Simulation summary

We ran r²SCAN on Ti<sub>2</sub>TcPt [#225] and found that its minimum over directions of the r2SCAN phonon-limited resistivity ρ at 300 K is 32.40 μΩ-cm, its maximum-to-minimum directional resistivity ratio from the r²SCAN functional is 1, its ρ<sub>ph</sub>(77 K) from Ziman's formula with r2SCAN is 5.25 μΩ-cm, its phonon-limited temperature coefficient of resistivity α (r2SCAN, 300 K) is 0.36 % per K, its r2SCAN Drude scattering time τ at 300 K is 7.2 fs and its r2SCAN plasma frequency is 4.57 eV.
We ran r²SCAN on CsRuHgAs [#129] and found that its minimum over directions of the r2SCAN phonon-limited resistivity ρ at 300 K is 30.53 μΩ-cm, its maximum-to-minimum directional resistivity ratio from the r²SCAN functional is 93.08, its ρ<sub>ph</sub>(77 K) from Ziman's formula with r2SCAN is 10.59 μΩ-cm, its phonon-limited temperature coefficient of resistivity α (r2SCAN, 300 K) is 0.34 % per K, its r2SCAN Drude scattering time τ at 300 K is 10.6 fs and its r2SCAN plasma frequency is 3.18 eV.
We ran r²SCAN on TiNbAl [P63/mmc] and found that its minimum over directions of the r2SCAN phonon-limited resistivity ρ at 300 K is 21.25 μΩ-cm, its maximum-to-minimum directional resistivity ratio from the r²SCAN functional is 1.55, its ρ<sub>ph</sub>(77 K) from Ziman's formula with r2SCAN is 3.17 μΩ-cm, its phonon-limited temperature coefficient of resistivity α (r2SCAN, 300 K) is 0.382 % per K, its r2SCAN Drude scattering time τ at 300 K is 17.1 fs and its r2SCAN plasma frequency is 3.21 eV.
When ScHfP<sub>2</sub> [#166] is calculated with r²SCAN, the minimum over directions of the r2SCAN phonon-limited resistivity ρ at 300 K is 16.73 μΩ-cm, the maximum-to-minimum directional resistivity ratio from the r²SCAN functional is 1.07, the ρ<sub>ph</sub>(77 K) from Ziman's formula with r2SCAN is 2.30 μΩ-cm, the phonon-limited temperature coefficient of resistivity α (r2SCAN, 300 K) is 0.382 % per K, the r2SCAN Drude scattering time τ at 300 K is 9.3 fs and the r2SCAN plasma frequency is 5.56 eV.
We ran r²SCAN on cubic ReO<sub>3</sub> and found that its minimum over directions of the r2SCAN phonon-limited resistivity ρ at 300 K is 5.96 μΩ-cm, its maximum-to-minimum directional resistivity ratio from the r²SCAN functional is 1, its resistivity due to phonon scattering at 77 K, calculated with Ziman's formula is 0.34 μΩ-cm, its phonon-limited temperature coefficient of resistivity α (r2SCAN, 300 K) is 0.555 % per K, its r2SCAN Drude scattering time τ at 300 K is 23.8 fs and its r2SCAN plasma frequency is 5.88 eV. In experiments on it, the plasma energy is 5.5 eV.
We ran r²SCAN on Mg6IrGe2H6 [I4/mmm] and found that its minimum over directions of the r2SCAN phonon-limited resistivity ρ at 300 K is 27.99 μΩ-cm, its maximum-to-minimum directional resistivity ratio from the r²SCAN functional is 1.97, its ρ<sub>ph</sub>(77 K) from Ziman's formula with r2SCAN is 3.03 μΩ-cm, its phonon-limited TCR at 300 K is 0.482 % per K, its r2SCAN Drude scattering time τ at 300 K is 14.6 fs and its r2SCAN plasma frequency is 3.16 eV.
We ran r²SCAN on antiperovskite Sc<sub>3</sub>InN and found that its minimum over directions of the r2SCAN phonon-limited resistivity ρ at 300 K is 21.49 μΩ-cm.
When B2 TiRu [#221] is calculated with r²SCAN, the minimum over directions of the r2SCAN phonon-limited resistivity ρ at 300 K is 5.21 μΩ-cm, the maximum-to-minimum directional resistivity ratio from the r²SCAN functional is 1, the ρ<sub>ph</sub>(77 K) from Ziman's formula with r2SCAN is 0.47 μΩ-cm, the phonon-limited TCR at 300 K is 0.398 % per K, the r2SCAN Drude scattering time τ at 300 K is 42.0 fs and the r2SCAN plasma frequency is 4.73 eV.
When LuThB<sub>4</sub> [#191] is calculated with r²SCAN, the minimum over directions of the r2SCAN phonon-limited resistivity ρ at 300 K is 16.60 μΩ-cm, the maximum-to-minimum directional resistivity ratio from the r²SCAN functional is 1.06, the ρ<sub>ph</sub>(77 K) from Ziman's formula with r2SCAN is 1.79 μΩ-cm, the phonon-limited temperature coefficient of resistivity α (r2SCAN, 300 K) is 0.466 % per K, the r2SCAN Drude scattering time τ at 300 K is 18.0 fs and the r2SCAN plasma frequency is 4.00 eV.
We ran r²SCAN on Ni3In2S2 [R-3m] and found that its minimum over directions of the r2SCAN phonon-limited resistivity ρ at 300 K is 20.58 μΩ-cm, its maximum-to-minimum directional resistivity ratio from the r²SCAN functional is 2.27, its ρ<sub>ph</sub>(77 K) from Ziman's formula with r2SCAN is 3.79 μΩ-cm, its phonon-limited temperature coefficient of resistivity α (r2SCAN, 300 K) is 0.38 % per K, its electron momentum relaxation time at 300 K (Drude model) is 18.3 fs and its r2SCAN plasma frequency is 3.25 eV.
When PdBe<sub>4</sub>Cd [#216] is calculated with r²SCAN, the minimum over directions of the r2SCAN phonon-limited resistivity ρ at 300 K is 9.12 μΩ-cm, the maximum-to-minimum directional resistivity ratio from the r²SCAN functional is 1, the ρ<sub>ph</sub>(77 K) from Ziman's formula with r2SCAN is 0.88 μΩ-cm, the phonon-limited TCR at 300 K is 0.454 % per K, the r2SCAN Drude scattering time τ at 300 K is 22.7 fs and the r2SCAN plasma frequency is 4.86 eV.
When NiGaSi [#216] is calculated with r²SCAN, the minimum over directions of the r2SCAN phonon-limited resistivity ρ at 300 K is 7.39 μΩ-cm, the maximum-to-minimum directional resistivity ratio from the r²SCAN functional is 1, the ρ<sub>ph</sub>(77 K) from Ziman's formula with r2SCAN is 0.91 μΩ-cm, the phonon-limited temperature coefficient of resistivity α (r2SCAN, 300 K) is 0.38 % per K, the r2SCAN Drude scattering time τ at 300 K is 11.1 fs and the r2SCAN plasma frequency is 7.73 eV.
When CaPdH<sub>2</sub> [#123] is calculated with r²SCAN, the minimum over directions of the r2SCAN phonon-limited resistivity ρ at 300 K is 6.90 μΩ-cm, the maximum-to-minimum directional resistivity ratio from the r²SCAN functional is 2.19, the ρ<sub>ph</sub>(77 K) from Ziman's formula with r2SCAN is 0.85 μΩ-cm, the phonon-limited TCR at 300 K is 0.59 % per K, the r2SCAN Drude scattering time τ at 300 K is 16.2 fs and the r2SCAN plasma frequency is 5.99 eV.
When Lu3AlN [Pm-3m] is calculated with r²SCAN, the minimum over directions of the r2SCAN phonon-limited resistivity ρ at 300 K is 24.18 μΩ-cm.
We ran r²SCAN on BaSrPd<sub>4</sub> [#216] and found that its minimum over directions of the r2SCAN phonon-limited resistivity ρ at 300 K is 26.91 μΩ-cm, its maximum-to-minimum directional resistivity ratio from the r²SCAN functional is 1, its ρ<sub>ph</sub>(77 K) from Ziman's formula with r2SCAN is 5.59 μΩ-cm, its phonon-limited temperature coefficient of resistivity α (r2SCAN, 300 K) is 0.344 % per K, its r2SCAN Drude scattering time τ at 300 K is 31.5 fs and its r2SCAN plasma frequency is 2.40 eV.
When β1-NiZn [#123] is calculated with r²SCAN, the minimum over directions of the r2SCAN phonon-limited resistivity ρ at 300 K is 2.55 μΩ-cm, the maximum-to-minimum directional resistivity ratio from the r²SCAN functional is 1.95, the ρ<sub>ph</sub>(77 K) from Ziman's formula with r2SCAN is 0.59 μΩ-cm, the phonon-limited temperature coefficient of resistivity α (r2SCAN, 300 K) is 0.361 % per K, the electron momentum relaxation time at 300 K (Drude model) is 31.0 fs and the r2SCAN plasma frequency is 6.47 eV.